{"compound": "InGa5P4Sb2", "space_group": "P3m1", "method": "r2SCAN0", "calculated lowest direct band-gap energy E_dir [eV]": 1.097}
{"compound": "Ta4SrO11", "space_group": "P6322", "system": "pressure: 8 GPa", "method": "HSE06 hybrid DFT", "calculated lowest direct band-gap energy E_dir [eV]": 5.363}
{"compound": "SO2Cl2 (sulfuryl chloride)", "space_group": "Fdd2", "system": "pressure: 2 GPa", "method": "rev-vdW-DF2", "remark": "doubtful: it relaxed to a cell whose proportions differ from the given one's by over 8%", "calculated lowest direct band-gap energy E_dir [eV]": 3.602}
{"compound": "ordered Hg0.5Zn0.5Se0.5Te0.5", "space_group": "Pmn21", "system": "-0.5% [100] uniaxial strain", "method": "HSE06 hybrid DFT", "calculated lowest direct band-gap energy E_dir [eV]": 0.529}
{"compound": "OII-hafnium oxide", "system": "+2% [010] uniaxial strain", "method": "DSH", "calculated lowest direct band-gap energy E_dir [eV]": 5.770, "median energy of optical transitions [eV]": 11.16, "observed": "unstrained HfO2 (phase not stated): smallest direct gap = 5.9 eV"}
{"compound": "BaCr2O5", "space_group": "Pmmn", "method": "HISS", "calculated lowest direct band-gap energy E_dir [eV]": 3.916, "largest on-site spin moment [Bohr magnetons]": 1.654}
{"compound": "2H-ScCuO2", "space_group": "P63/mmc", "system": "+2.4% shear strain between [1-100] and [11-20]", "method": "HSE06 hybrid DFT", "calculated lowest direct band-gap energy E_dir [eV]": 3.795, "strain-induced change in total energy [meV per atom]": 1.801, "shearing stress [GPa]": 1.870, "observed": "unstrained ScCuO2 (3-layer polytype, R-3m): optical gap = 3.88 eV (powder, UV-vis absorption spectra)"}
{"compound": "InBiCa2S5", "space_group": "Cmc21", "method": "HSE06 hybrid DFT", "calculated lowest direct band-gap energy E_dir [eV]": 2.798}
{"compound": "Be2Hg2MgSe5", "space_group": "I-4m2", "method": "B3LYP", "calculated lowest direct band-gap energy E_dir [eV]": 2.057}
{"compound": "BaNbSbO6", "space_group": "P312", "method": "DD-RSH-CAM", "calculated lowest direct band-gap energy E_dir [eV]": 5.576, "median energy of optical transitions [eV]": 11.75}
{"compound": "AlAsSSe3", "space_group": "P1", "system": "uniaxial [010] strain of +1.6%, laterally clamped", "method": "HISS", "calculated lowest direct band-gap energy E_dir [eV]": 2.638, "strain-induced change in total energy [meV per atom]": 0.728, "uniaxial stress σ (positive in tension) [GPa]": 0.533}
{"compound": "BaAgPS4", "space_group": "I-4", "method": "mBJ", "calculated lowest direct band-gap energy E_dir [eV]": 3.382}